We ran GFN1-xTB (tight binding) on GeSi<sub>5</sub>N<sub>8</sub> [#216] (ε_[111] = +1.6%, uniaxial) and found that its energy relative to the unstrained cell is 3.263 meV/atom and its uniaxial stress, positive in tension is 7.043 GPa.

When NaInS<sub>2</sub> [#156] is calculated with PET-MAD-S 1.6 (machine-learned potential) (remark: doubtful: the cell is unstable against strain in DFT), the elastic constant C11 is 86.04 GPa, the elastic constant C12 is 40.22 GPa, the elastic constant C13 is 25.62 GPa, the elastic constant C33 is 96.86 GPa and the elastic constant C44 is -10.55 GPa.

We ran SG4 on Cu<sub>2</sub>TiAs<sub>2</sub> [#164] (in the unit cell of Cu<sub>2</sub>HfAs<sub>2</sub>) and found that its lowest optical phonon at the zone centre (negative if imaginary) is 84.98 cm⁻¹.

When W3MoC4 [Amm2] is calculated with r2SCAN, the electron-phonon coupling constant λ is 0.164 and the electrons' mean free path at 300 K is 22.75 nm.

We ran r2SCAN on CaZn<sub>4</sub>Se<sub>4</sub>Te [#44] and found that its lowest optical phonon at the zone centre (negative if imaginary) is 27.48 cm⁻¹, its mean electronic relative permittivity is 6.107 and its long-wavelength refractive index (mean over directions) is 2.471.

We ran LDA on ScHf2Pt3 [P4/mmm] and found that its density of states within about 0.2 eV of the Fermi level is 0.812 states/eV per atom.

We ran CAM-B3LYP on Al<sub>2</sub>AsSb [#160] and found that its theoretical smallest direct gap is 3.804 eV.

When Zn2SnGeN4 [I-4] (+1% uniaxial strain along [001], other dimensions held) is calculated with HSE06, the theoretical smallest direct gap is 1.961 eV.

When GaSe (P63/mmc) is measured, the volume is 24.13 Å³/atom (diffraction). When gallium selenide [#12] is calculated with PET-MAD-S 1.6+D3(BJ) (machine-learned potential), the volume is 24.6 Å³ per atom.

We ran MS0 on Zr2AgIn [Cmmm] and found that its density of states within about 0.2 eV of the Fermi level is 0.832 states/eV per atom and its mean Fermi velocity is 4.615 10⁵ m/s.

We ran rev-vdW-DF2 on CaSn2Se3 [I4/mmm] and found that its volume is 27.9 Å³ per atom.

We ran MACE-MPA-0 (machine-learned potential) on Mg<sub>3</sub>CdGe<sub>8</sub> [#166] and found that its formation energy is 0.01 eV per atom.

When La<sub>2</sub>InSi<sub>2</sub> [#71] is calculated with MS0, the density of states within about 0.2 eV of the Fermi level is 0.588 states/eV per atom.

We ran PBEsol on LiBrF<sub>4</sub> [#82] (remark: without LO-TO splitting) and found that its highest zone-center phonon is 527 cm⁻¹.

When strontium scandate [#40] (biaxial ε<sub>∥</sub> = +0.5%, (010) plane) is calculated with PBEsol, the volume is 16.8 Å³ per atom.

We ran PET-MAD-S 1.6 (machine-learned potential) on Ti3Mo3PtAl [R3] and found that its volume is 15.5 Å³ per atom.